Computed values

Within r²SCAN, the (110) surface of Ca5Au2Pb4 (space group Pbam) is found to have a surface energy of 0.70 J/m².
Within r²SCAN, H at an interstitial site in Ba6Mg19Al4 (space group I4/mmm, no. 139) is found to have a binding energy of one added H atom of 0.94 eV, a volume that one added H atom takes up of -9.9 Å³ and a change of the cell's net moment with one H atom added of -0.88 μB.
Within r²SCAN, AgVF6 (space group C2/m) is found to have an electronic permittivity by r2SCAN of 4.20.
Cs2Te (space group Pnma) was studied in HSEsol, where its calculated band gap equals 2.56 eV. In the lab, it shows a band gap of 3.3 eV.
PbBi4Ge5O18 (space group P1, no. 1) was studied in r2SCANh, where its calculated band gap equals 3.23 eV.
Ga2S3 (gallium(III) sulfide) (space group Cmc21, no. 36) was studied in HSEsol, where its volume equals 21.5 Å³ per atom. Experimentally, Ga2S3 (Cc) has a volume of 21.34 Å³/atom (294 K, diffraction).
Within r2SCAN+rVV10, RbY5Te14 (space group P21/m, no. 11) is found to have a volume of 32.5 Å³ per atom.
Within r²SCAN, YCo2Si4 (space group R-3m) is found to have a density of 5.25 g/cm³, a cohesive energy of 5.23 eV/atom and a states at Fermi level of 0.251 per eV per atom.
Within r2SCAN+rVV10, the (302) surface of PtSiS (space group P213) (remark: may be polar) is found to have a surface energy of 1.79 J/m².
Within r²SCAN, Ba2HfOsO6 (space group Fm-3m, no. 225) is found to have a volume of 13.7 Å³ per atom.
The (110) face of luzonite-type Ga3AlAs4 was studied in band alignment in G0W0 (on r2SCAN's bands), where its ionisation energy by G0W0 equals 5.93 eV and its electron affinity by G0W0 at the most stable face equals 4.03 eV.
Within r2SCAN+rVV10, CdZnSn2N4 (space group Pc) is found to have a net moment of 0.00 μB per atom.